Compound  Symmetry  System  Method  Remark  Result  lab value
PbZn4S5 (lead zinc sulfide)  R3m  -  DFT (r2SCAN)  doubtful: it includes the strain energy of another functional's geometry  enthalpy of formation -0.83 eV per atom  -
HgSSeZn  Pmm2  -  hybrid DFT (HSE06)  -  theoretical band gap 1.15 eV  -
hexagonal MoP  -  +1.2% equibiaxial strain in (0001)  DFT (PBE)  without LO-TO splitting  top zone-centre optical mode 393 cm-1  unstrained MoP (P-6m2): highest zone-centre phonon = 409 cm⁻¹ (single crystal, Raman at room temperature)
Ti3AlN  Pm-3m  -0.75% biaxial strain in the (001) plane  WC  -  mean atomic volume 13.6 Å³ per atom  -
SiGe  Cm  -  HSE06@PBE  -  theoretical band gap 1.06 eV  Si0.5Ge0.5 (alloy, amorphous): optical gap = 1.43 eV (film, hydrogenated a-Si,Ge:H, about 50 at.% Ge, magnetron sputtered, Tauc plot)
ILiO3  P6_3  -  DFT (PBEsol)  -  lattice constant a 5.404 Å; lattice parameter c 5.062 Å; ρ_calc 4.717 g/cm^3; average distance from each atom to its closest neighbor 1.881 Å; shortest center-to-vertex distance in the I coordination polyhedron 1.834 Å; longest center-to-vertex distance in the I coordination polyhedron 1.834 Å  a = 5.481, c = 5.171 Å (α, single crystal), density = 4.49 g/cm³ (hexagonal, 298 K, X-ray density)
Li4GaH4 (lithium gallium hydride)  I4/m  -  DFT (PBEsol)  -  enthalpy of formation -0.23 eV per atom  -
Ca2LaTaO6 (calcium lanthanum tantalum oxide)  I4/m  -  MACE-MPA-0 (machine-learned potential)  -  enthalpy of formation -3.16 eV per atom  -
NbW2S5Se  -  sheet, +3% uniaxial strain along a shortest lattice vector  rev-vdW-DF2  -  D(E) averaged from about 0.2 eV below to about 0.2 eV above E_F 0.316 states/eV per atom; E(ε) − E(0) 10.02 meV atom⁻¹; uniaxial stress (tension positive) 3.392 N/m  -
C4Si3Ta  P3m1  -  DFT (r2SCAN)  -  mean atomic volume 11.3 Å³ per atom  -
PbRu2ZrO6  P4/mmm  -  rVV10  -  near-E_F spin polarization -47.95 %; largest single-site spin moment (m_max) 0.492 μB  -
ClCs6IO2  P-6m2  -  DFT (r2SCAN)  -  mean atomic volume 39.1 Å³ per atom  -
Ca2BiCl (calcium bismuth chloride)  P3m1  -  HSE06@PBE  -  theoretical band gap 1.44 eV  -
BaHg2SnO5 (barium mercury tin oxide)  P3m1  same cell size and shape as PbHg2SnO5  r2SCAN+D3(BJ)  -  theoretical band gap 0.00 eV  -
CdGeSb2Te5  P3m1  +2% equibiaxial strain in (0001)  rev-vdW-DF2  -  lattice constant a 4.406 Å; lattice parameter c 16.50 Å; ρ_calc 6.384 g/cm^3; average distance from each atom to its closest neighbor 3.036 Å; shortest center-to-vertex distance in the Cd coordination polyhedron 3.046 Å; longest center-to-vertex distance in the Cd coordination polyhedron 3.056 Å  -
tetragonal CsO2  I4/mmm  -3.6% biaxial strain in the (001) plane, other dimensions held  PET-OMAD-S (machine-learned potential)  -  lowest zone-centre optic mode frequency (negative when imaginary) 150.9 cm-1  -
F3Hf2N3Pb2  Pmmm  pressurized to 12 GPa  DFT (PBE)  -  theoretical band gap 0.00 eV  -
NiAgCu2  R3m  -  MACE-MPA-0 (machine-learned potential)  -  elastic constant C44 38.31 GPa; Poisson's ratio (Voigt–Reuss–Hill average) 0.340; longitudinal sound velocity v_l (polycrystalline) 4.499 km/s; transverse sound velocity v_t of the polycrystalline aggregate 2.216 km/s; Debye temperature from elastic constants 312.1 K  -
In8As5Sb3  Pmm2  Pmm2 order with 38% unlike pairs  DFT (PBE)  -  mean atomic volume 32.1 Å³ per atom  -
Gd2Au2GaSb (gadolinium gold gallium antimonide)  P-6m2  -  DFT (r2SCAN)  -  theoretical band gap 0.00 eV  -
Y2MoCrO7 (yttrium molybdenum chromium oxide)  Imma  -  PBE+U  -  lattice constant a 7.202 Å; b-axis lattice constant 7.293 Å; lattice parameter c 10.22 Å  -
Sn2Al intermetallic  I4/mmm  -  DFT (PBE)  -  mean atomic volume 24.4 Å³ per atom  -
MoCrSi2 (molybdenum chromium silicide)  P2_1  -  DFT (PBE)  doubtful  largest single-site spin moment (m_max) 1.488 μB  -
CsTlI3  Fm-3m  -  PET-OMat-S (machine-learned potential)  -  mean atomic volume 49.5 Å³ per atom  -
LuAgV4O12 (lutetium silver vanadium oxide)  P-1  -1% equibiaxial strain in (001)  r2SCAN+D3(BJ)  -  theoretical direct band gap 1.560 eV  -
Mn2S3O9  P63/m  -  DFT (r2SCAN)  -  largest single-site spin moment (m_max) 4.260 μB  -
marcasite-type RuSb2  Pnnm  -  DFT (r2SCAN)  -  theoretical direct band gap 0.614 eV  smallest direct gap = 0.79 eV (orthorhombic marcasite-type, single crystal, along c, infrared reflectivity)
Bi2CoGeO6  R3  -0.75% equibiaxial strain in (0001)  DFT-LDA  -  relative change in the (0001) interplanar spacing 0.873 %  -
Ba2ZrPbO6 (barium zirconium lead oxide)  Fm-3m  -  DFT (PBEsol)  -  theoretical band gap 2.34 eV  -
Ca2SSe  R-3m  -  PET-MAD-S 1.6 (machine-learned potential)  -  mean atomic volume 24.7 Å³ per atom  -
FeH2O2  -  2D slab, in-plane ε_xx = ε_yy = -1%  DFT-LDA  -  largest single-site spin moment (m_max) 3.570 μB  -
TaMoN2 (tantalum molybdenum nitride)  P-6m2  -  DFT (PBEsol)  -  D(E) averaged from about 0.2 eV below to about 0.2 eV above E_F 0.522 states/eV per atom; mean Fermi speed 3.540 10⁵ m/s  -